{"formula": "gadolinium cuprate", "sg": "I4/mmm, no. 139", "xc": "GGA-PBEsol", "V/N [Å³ per atom]": 13, "measured": "volume 12.85 Å³/atom (diffraction)"}
{"formula": "Cu2Al3", "sg": "P-3m1", "case": "+1.6% biaxial strain in the (0001) plane", "xc": "PET-OMat-S (machine-learned potential)", "strain-induced change in total energy [meV per atom]": 4.940, "average in-plane normal stress (+ tensile, − compressive) [GPa]": 3.158}
{"formula": "YScInN₃", "sg": "I4mm, no. 107", "xc": "revPBE", "ΔHf [eV per atom]": -1.1}
{"formula": "potassium tetrafluorocuprate(II)", "sg": "I4/mmm, no. 139", "xc": "GGA-PBEsol", "remark": "not the ground state", "theoretical density [g/cm^3]": 3.436, "mean nearest-neighbor separation [Å]": 2.171, "unit-cell parameter a [Å]": 4.048, "unit-cell parameter c [Å]": 12.84, "mean distance between the copper site and the 6 closest atoms [Å]": 2.008, "measured": "density 3.29 g/cm³, a = 4.155, c = 12.74 Å (K2MgF4 type)"}
{"formula": "TiGe₂S₂O₄", "sg": "P1, no. 1", "xc": "r²SCAN", "theoretical density [g/cm^3]": 3.338, "mean nearest-neighbor separation [Å]": 1.856, "unit-cell parameter a [Å]": 5.005, "lattice parameter b [Å]": 5.840, "unit-cell parameter c [Å]": 5.980, "mean distance between the titanium site and the 2 closest atoms [Å]": 1.783}
{"formula": "nickel disilicide", "sg": "Fm3̄m, no. 225", "xc": "r²SCAN", "density of states within about 0.2 eV of the Fermi energy [states/eV per atom]": 0.271, "average band velocity magnitude at EF [10⁵ m/s]": 6.762}
{"formula": "GeSe", "case": "sheet, +1.6% uniaxial strain along a shortest lattice vector", "xc": "WC", "E_vac − E_CBM [eV]": 3.5}
{"formula": "Fe2PtNi9", "sg": "P4/mmm", "xc": "GGA-PBE", "V/N [Å³ per atom]": 11}
{"formula": "Pd₄Au₃Ag", "sg": "C2/m, no. 12", "xc": "GGA-PBE", "ΔHf [eV per atom]": -0.1}
{"formula": "K₃Cl₂Br", "sg": "P3̄m1, no. 164", "case": "biaxially strained by +2% in the (0001) plane, cell otherwise fixed", "xc": "GGA-PBE", "average electron effective mass [m_e]": 0.39}
{"formula": "Ag2CuSn", "sg": "P3m1", "xc": "RPBE", "V/N [Å³ per atom]": 20}
{"formula": "InSn", "sg": "P6₃/mmc, no. 194", "case": "(112̄0) plane strained biaxially by +1%", "xc": "DFT-LDA", "remark": "doubtful", "average band velocity magnitude at EF [10⁵ m/s]": 10.82}
{"formula": "zinc-blende beryllium oxide", "xc": "DFT-LDA", "average high-frequency dielectric constant": 3.107, "static refractive index n(0) averaged over directions": 1.763, "birefringence Δn (ne − no)": 0.000, "measured": "BeO (P63mc): refractive index 1.73; BeO (alpha, P63mc): electronic permittivity 3 (300 K, approximate); BeO (bromellite, P63mc): size of the birefringence 0.015 (at 589 nm)"}
{"formula": "ZnS", "sg": "P63/mmc", "xc": "GGA-PBEsol", "calculated direct gap Eg,dir [eV]": 1.751, "measured": "ZnS (zinc blende, F-43m): band gap 3.68 eV (direct, bulk)"}
{"formula": "InAlO₃", "sg": "R3c, no. 161", "xc": "MS2", "calculated band-gap energy [eV]": 2.8}
{"formula": "NaLiNi2O4", "sg": "C2/m", "case": "+2% biaxial strain in the (001) plane", "xc": "GGA-PBE", "total magnetic moment per atom [μB/atom]": 0.2}
{"formula": "ScHgInC₂", "sg": "P4̄m2, no. 115", "xc": "HSE", "calculated band-gap energy [eV]": 0.0}
{"formula": "indium monosulfide", "sg": "P6₃/mmc, no. 194", "xc": "PET-OMAD-S (machine-learned potential)", "remark": "doubtful: it includes the strain energy of another functional's geometry", "ΔHf [eV per atom]": -0.5, "measured": "InS (Pnnm): formation enthalpy -138.1 kJ/mol (298.15 K)"}
{"formula": "TiVO₄", "sg": "Pmn2₁, no. 31", "xc": "HSE", "calculated band-gap energy [eV]": 2.4}
{"formula": "Hf₃Zr₂O₁₀", "sg": "R3̄m, no. 166", "case": "(101̄0) plane strained biaxially by +3%", "xc": "DFT-LDA", "calculated band-gap energy [eV]": 3.1}
{"formula": "MoSeTe", "sg": "P63mc", "case": "+1.6% biaxial strain in the (0001) plane", "xc": "PBE+D3(BJ)", "minimum optical phonon frequency ω_min at the Γ point (imaginary modes negative) [cm^-1]": 30.13}
{"formula": "ScHfRu₂", "sg": "P4/mmm, no. 123", "xc": "GGA-PBEsol", "density of states within about 0.2 eV of the Fermi energy [states/eV per atom]": 0.458, "average band velocity magnitude at EF [10⁵ m/s]": 6.062}
{"formula": "LiAg3Pd2H4", "sg": "Amm2", "case": "+2% uniaxial strain along [100], other dimensions held", "xc": "r²SCAN", "density of states within about 0.2 eV of the Fermi energy [states/eV per atom]": 0.110}
{"formula": "aluminum antimonide", "sg": "Cm, no. 8", "case": "initial structure: P1", "xc": "PET-MAD-S 1.6 (machine-learned potential)", "V/N [Å³ per atom]": 23, "measured": "AlSb (F-43m): volume 28.86 Å³/atom (diffraction)"}
{"formula": "Rb₂Ni₃S₄", "sg": "Fmmm, no. 69", "case": "ε_[010] = -2.25%, uniaxial", "xc": "LAK", "average electron effective mass [m_e]": 1.05}
{"formula": "CdAlS2Cl", "sg": "P2/m", "xc": "DFT-LDA", "ΔHf [eV per atom]": -0.9}
{"formula": "ZrPdSn", "sg": "F4̄3m, no. 216", "case": "(111) plane strained biaxially by -0.75%", "xc": "GW (G₀W₀@PBE)", "calculated band-gap energy [eV]": 0.7}
{"formula": "HfSiGe₂", "sg": "P4̄m2, no. 115", "xc": "r²SCAN", "remark": "doubtful: two programs disagree under PBEsol", "V/N [Å³ per atom]": 25}
{"formula": "α-lanthanum dicarbide", "case": "ε_[001] = -0.8%, uniaxial", "xc": "GGA-PBEsol", "minimum optical phonon frequency ω_min at the Γ point (imaginary modes negative) [cm^-1]": 287.2}
{"formula": "Lu₃TaO₇", "sg": "Cmmm, no. 65", "xc": "SevenNet-l3i5 (machine-learned potential)", "Hill shear modulus [GPa]": 90.65, "E_Hill [GPa]": 230.3, "Poisson's ratio (Voigt–Reuss–Hill average)": 0.270, "polycrystalline longitudinal elastic wave velocity vl [km/s]": 5.509, "transverse elastic wave velocity in the polycrystal [km/s]": 3.091, "θD from elastic constants [K]": 435.4}
{"formula": "hafnium diselenide", "case": "two-dimensional structure", "xc": "HSE", "E_vac − E_CBM [eV]": 4.8}
{"formula": "Ba3Zr2S7", "sg": "I4/mmm", "case": "-0.8% biaxial strain in the (001) plane", "xc": "r2SCAN+D3(BJ)-ATM", "average electron effective mass [m_e]": 0.27}